- Ba3SnO5 (0 1 0) surface in Amm2: r2SCAN meta-GGA surface energy 0.77 J m-2
- Zr4Ir2N in Fd-3m: r2SCAN meta-GGA calculated VBM–CBM gap 0.00 eV
- Zr2Fe3Al in P63/mmc: r2SCAN meta-GGA elongation of the Wulff shape 1.01, flatness of the Wulff polyhedron 1, Wulff area ratio A_{hkl}/A_total for the dominant form 30.1 %, mean specific surface energy of the Wulff polyhedron 2.25 J m-2, E_f of a 5 nm nanoparticle -0.046 eV/atom, particle sphericity from the Wulff construction 0.98
- BaNiSi2 in Cmcm: r2SCAN meta-GGA average formation energy E_f for a vacancy set 1.38 eV
- LiSn2VO6 in P21/c: r²SCAN+U V/N 12.1 Å^3/atom
- Y2GeO5 in C2/c: HSE06 hybrid DFT V/N 14.2 Å^3/atom; vs experiment: volume 14.09 Å³/atom (300 K, diffraction)
- ZnCN2 in I-42d, H_i defect: r²SCAN, against HSE06's band edges donor energy level below the bottom of the conduction band 2.27 eV, deepest defect level measured from the nearest band edge 2.27 eV, acceptor level above the VBM 2.62 eV, formation energy of interstitial H⁺ with the Fermi level at the valence band maximum -0.72 eV
- Ag2In2SeS3 in C2: r²SCAN+rVV10 calculated VBM–CBM gap 0.69 eV